DFT results

With BLYP, we obtain for monoclinic zinc tungstate (remark: of the electrons alone, at long wavelengths) an optical index n of 2.26 and an optical birefringence of 0.209. Experiment gives it a refractive index of 2.19 (single crystal, at 633 nm).
With BEEF-vdW, we obtain for uranium diarsenide (UAs2) in P4/nmm a cell parameter a of 4.014 angstrom and a unit-cell edge length c of 8.232 angstrom. Experimentally, it has a = 3.962, c = 8.132 Å (Cu2Sb type).
With DD-r2SCANH with spin-orbit coupling, we obtain for marcasite FeTe2 in Pnnm (on the r2SCAN structure) a calculated smallest valence-to-conduction band separation at the same k-point of 1.22 eV.
With revPBE, we obtain for β-K2SO4-type thallium selenate (remark: it relaxed far from the starting structure) a volume per atom of 31.6 A^3/atom. Experiment gives it a volume of 18.84 Å³/atom (291 K, diffraction).